First-principles data

- cubic Zn₃Bi₂ [Pn3̄m, cubic]: r2SCAN volume 27 Å³/atom
- WC-type molybdenum phosphide, +1.2% isotropic strain within the (0001) plane: PBE calculated band gap 0.0 eV; vs lab value: unstrained MoP (P-6m2): band gap = 0 eV (a metal, no gap)
- NaCl-type lithium iodide: PBE+SOC calculated smallest direct gap 3.945 eV; vs lab value: band gap = 6.0 eV
- CaCu5-type SrCu5 [P6/mmm], -3% biaxial strain in the (0001) plane: PBEsol volume 15 Å³/atom; vs lab value: unstrained SrCu5 (P6/mmm): volume = 16.21 Å³/atom (diffraction)
- tetragonal Al₂AsSb [P4̄m2, tetragonal], uniaxial strain ∥ [110]: +1%: GW (G0W0@PBE) calculated smallest direct gap 1.170 eV
- t-barium tetrafluorostannate, -2.4% equibiaxial strain in (001), other strain components zero: HSE06 calculated smallest direct gap 4.508 eV
- CdMnCl₄, freestanding sheet, uniaxial strain ε_yy = -1%, y in-plane and ⊥ shortest lattice vector: HSE06 largest spin moment on one atom 4.569 μB
- tetragonal HfZr₃O₈ [I4̄2m, tetragonal], uniaxial strain ∥ [110]: +2%: PET-MAD-S 1.6 (machine-learned potential) volume 11 Å³/atom
- B2 cobalt aluminide [Pm3̄m, cubic], under an applied pressure of 5 GPa: BLYP (remark: doubtful) mean Fermi velocity 2.799 10⁵ m/s
- YSc2N3 [P-3m1]: PBEsol formation energy -2.0 eV/atom
- MnSb₂Se₂Te₂, freestanding sheet: PBE ionization energy 5.0 eV
- Sc3Ga3WO12 [R3], on the lattice of In3Ga3WO12: revTPSS hole mass (harmonic mean over directions) 2.607 m_e